{"compound": "Zr₃TiN", "space_group": "Pm3̄m, no. 221", "method": "TM", "density of states within about 0.2 eV of the Fermi level [states/eV per atom]": 1.005}
{"compound": "NbWPt₂", "space_group": "Pmmm, no. 47", "method": "PBEsol", "Poisson's ratio (Hill average)": 0.286, "longitudinal speed of sound in a polycrystal [km/s]": 5.187, "transverse speed of sound in a polycrystal [km/s]": 2.842, "elastic Debye temperature [K]": 378.8}
{"compound": "TaAgAl", "space_group": "I4mm", "method": "PBEsol", "volume [Å³/atom]": 16.3}
{"compound": "ordered AlP₀.₇₅As₀.₂₅", "space_group": "R3̄m, no. 166", "method": "PET-OMAD-S (machine-learned potential)", "lowest optical phonon at the zone centre (negative if imaginary) [cm⁻¹]": 86.78}
{"compound": "zinc-blende GaSb", "system": "(001) biaxial strain, ε = -1%", "method": "M06-SX", "calculated smallest direct gap [eV]": 1.103, "energy relative to the unstrained cell [meV/atom]": 2.013, "mean in-plane stress, positive in tension [GPa]": -0.958, "experiment": "unstrained GaSb (zincblende, F-43m): band gap = 0.7 eV (300 K)"}
{"compound": "white P", "space_group": "P1̄, no. 2", "system": "at 0.5 GPa", "method": "DD-r²SCANH", "calculated band gap [eV]": 4.08, "experiment": "P (fibrous red phosphorus, P-1) at ambient pressure: band gap = 1.9 eV"}
{"compound": "ordered NaMgSb₀.₅As₀.₅", "space_group": "P4mm, no. 99", "system": "(1+1) SL", "method": "HSE06", "bulk modulus [GPa]": 33}
{"compound": "CoNi₂Ag", "space_group": "R3̄m, no. 166", "method": "PBEsol", "energy of formation [eV/atom]": 0.20}
{"compound": "CaAg₂", "space_group": "Imma, no. 74", "system": "(010) biaxial strain, ε = +3%", "method": "r2SCAN", "remark": "without LO-TO splitting", "top optical phonon [cm-1]": 196}
{"compound": "BaZnO₂", "space_group": "P3₁21, no. 152", "system": "-3% [11̄00] uniaxial strain, lateral dimensions fixed", "method": "optB88-vdW", "calculated smallest direct gap [eV]": 2.442}
{"compound": "MnRhPtSn", "space_group": "F4̄3m, no. 216", "method": "HSE06", "net moment [μB/atom]": 1.31}
{"compound": "Ga2Al2AsSb3", "space_group": "P3m1", "system": "-1% biaxial strain in the (11-20) plane", "method": "r2SCAN", "strain normal to the (11-20) plane [%]": 0.632}
{"compound": "In2MnZnF6", "space_group": "Fm-3m", "system": "-1% biaxial strain in the (110) plane", "method": "r2SCAN", "net moment [μB/atom]": 0.50}
{"compound": "TiMoGe₂Si₂", "space_group": "Amm2, no. 38", "system": "under uniaxial strain of -2% in the [001] direction", "method": "r2SCAN", "volume [Å³/atom]": 14.4}
{"compound": "Sn₂TiTe₆", "space_group": "C2/m, no. 12", "method": "vdW-DF2", "volume [Å³/atom]": 35.5}
{"compound": "Pd2PtSn", "space_group": "P4/mmm", "system": "-3% biaxial strain in the (001) plane", "method": "HSE06", "volume [Å³/atom]": 15.6}